Simulation summary

formula & space group & case & functional & atomic volume [A^3/atom] & experiment \\
\hline
hexagonal MgB2 & - & -2.4% biaxial strain in the (11-20) plane & PET-OMat-S (machine-learned potential) & 9.2 & unstrained MgB2 (P6/mmm): volume = 9.68 Å³/atom (diffraction) \\
half-Heusler TaFeSb & F-43m & - & PET-OMat-S+D3(BJ) (machine-learned potential) & 17.1 & - \\
tiemannite (HgSe) & - & - & PET-OMAD-S (machine-learned potential) & 28.8 & volume = 28.15 Å³/atom (diffraction) \\
cubic BAs & F-43m & +1.5% biaxial strain in the (001) plane & SCAN & 13.9 & unstrained BAs (F-43m): volume = 13.63 Å³/atom (diffraction) \\
cubic TaCu3Se4 & P-43m & - & DFT (PBEsol) & 22.0 & - \\
tetragonal Al3PAs2 & I-4m2 & - & vdW-DF-cx & 22.6 & - \\
galena (PbS) & Fm-3m & +3% biaxial strain in the (001) plane & r2SCAN meta-GGA & 28.1 & unstrained PbS (Fm-3m): volume = 25.98 Å³/atom (200 K, diffraction) \\
hexagonal CuIr3 & P-6m2 & - & PET-OMAD-S (machine-learned potential) & 13.6 & - \\
cubic SnAuLi2 & F-43m & - & DFT-LDA & 16.2 & volume = 16.68 Å³/atom (diffraction) \\
La2S3 & P-3m1 & - & PET-OMAD-S (machine-learned potential) & 26.1 & La2S3 (Pnma): volume = 25.78 Å³/atom (diffraction) \\
sphalerite-type CdTe & - & +3.6% biaxial strain in the (001) plane & DFT (PBEsol) & 35.0 & unstrained CdTe (F-43m): volume = 34.01 Å³/atom (diffraction) \\
L12 TaCo3 & Pm-3m & - & PET-OMAD-S (machine-learned potential) & 11.5 & volume = 12.36 Å³/atom (diffraction) \\
zincblende GaP & - & +1.2% biaxial strain in the (001) plane & SCAN & 20.6 & unstrained GaP (F-43m): volume = 20.24 Å³/atom (diffraction) \\
NiAs-type BiPt & - & - & PET-OMAD-S (machine-learned potential) & 22.6 & volume = 22.13 Å³/atom (diffraction) \\
zincblende ZnSe & - & - & SCAN & 22.4 & volume = 22.55 Å³/atom (diffraction) \\
ScInN2 & P3m1 & - & r2SCAN meta-GGA & 14.9 & - \\
cubic Mo & Im-3m & at 5 GPa & DFT (PBE) & 15.5 & Mo (Im-3m) at ambient pressure: volume = 15.59 Å³/atom (diffraction) \\
tetragonal GaBiN2 & P-4m2 & - & DFT-LDA & 15.4 & - \\
BaSrCd4As4 & C2/m & - & PET-OMAD-S (machine-learned potential) & 25.9 & - \\
hcp Re & P63/mmc & - & DFT (PBEsol) & 14.6 & volume = 14.71 Å³/atom (diffraction) \\
tetragonal CaSr2N2 & I4/mmm & - & DFT (PBEsol) & 21.6 & - \\
tetragonal ZnNaAs & P4/nmm & - & DFT (PBEsol) & 20.0 & - \\
orthorhombic MoW2TaC4 & Pmm2 & - & SevenNet-0 (machine-learned potential) & 10.9 & - \\
cubic LiBa & Pm-3m & - & BLYP & 42.1 & - \\
tetragonal AlGa3P4 & P-4m2 & - & GFN1-xTB (tight binding) & 22.2 & - \\
rocksalt YAs & - & -4.5% biaxial strain in the (001) plane & r2SCAN meta-GGA & 22.8 & unstrained YAs (Fm-3m): volume = 24.21 Å³/atom (diffraction) \\
ZrSiC2 & P3m1 & -4.5% biaxial strain in the (0001) plane & DFT (PBEsol) & 12.5 & - \\
zinc-blende InP & F-43m & - & vdW-DF-C09 & 26.0 & volume = 25.03 Å³/atom (diffraction) \\
α-Sn & Fd-3m & - & DFT (PBEsol) & 35.0 & volume = 34.19 Å³/atom (diffraction) \\
hexagonal Cu2SnSb & P-6m2 & - & PET-OMat-S (machine-learned potential) & 19.5 & - \\
cubic BN & F-43m & -0.5% biaxial strain in the (111) plane & non-SCC DFTB (tight binding) & 6.3 & unstrained BN (F-43m): volume = 5.91 Å³/atom (diffraction) \\
1T-SnS2 & - & -1% biaxial strain in the (0001) plane & r2SCAN+D3(BJ) & 22.7 & - \\